Simulation summary

ordered Mg$_{0.2}$Cd$_{0.8}$S (space group R3m), -3.6% biaxial (11$\bar{2}$0) strain at constant perpendicular cell length / DFT-PBEsol / lowest zone-centre optic mode frequency (negative when imaginary): 24.02 cm^-1
TaBaO$_3$ (space group Pm$\bar{3}$m), at the lattice parameters of BaScO$_3$ / mBEEF / electronic DOS in a window of about ±0.2 eV centered on the Fermi energy: 0.271 states/eV per atom
AlLa$_3$O (space group Pm$\bar{3}$m), at the lattice parameters of La$_3$SnO / DFT (r2SCAN) / electrical resistivity at 300 K: 24 μΩ·cm
InGaAl2N4 (space group I-42m), +2.4% biaxial strain in the (001) plane / PET-OMat-S (machine-learned potential) / V/N: 12 Å3/atom
SnCo (space group P2$_1$/m) / RPA@r²SCAN / ΔE$_f$: 0.1 eV per atom; vs measured: SnCo (P6/mmm): formation enthalpy -7 kcal/mol (298 K)
CuLaO$_2$ (space group Pmma) / DFT-PBEsol (remark: doubtful: the gap is so narrow that the bands may be inverted) / CBM effective mass: 0.72 m0
ordered CdIn$_{0.5}$Ga$_{1.5}$O$_4$ (space group R$\bar{3}$m) / DFT-PBEsol / ΔE$_f$: -1.7 eV per atom
Na2ScInI4Br2 (space group P-1) / DFT (r2SCAN) / hole effective mass (harmonic mean over directions): 1.402 m0
CuLaBaSe$_3$ (space group Cmcm) / hybrid DFT (HSE06) / V/N: 28 Å3/atom
YSbO$_4$ (space group Cmmm) / DFT (LDA) / hole effective mass (harmonic mean over directions): 1.869 m0 / Hill-averaged shear modulus G$_H$: 80.59 GPa / aggregate Young's modulus Y (VRH): 210.6 GPa / Poisson's ratio ν$_H$ in the Hill approximation: 0.307 / longitudinal acoustic velocity (polycrystalline average): 6.971 km/s
Ra4As3PH4 (space group R3m) / DFT (r2SCAN) / hole effective mass (harmonic mean over directions): 0.325 m0 / ω$_{max}$(Γ) of the simulation cell: 2212 cm^-1 / mixing enthalpy with respect to R3m RaAsH and R3m RaPH: 1.738 meV/atom
open-framework elemental silicon (Si24) (space group Cmcm) / PET-OMat-S (machine-learned potential) / V/N: 22 Å3/atom; vs measured: Si (Fd-3m): volume 20.02 Å³/atom (300 K, diffraction)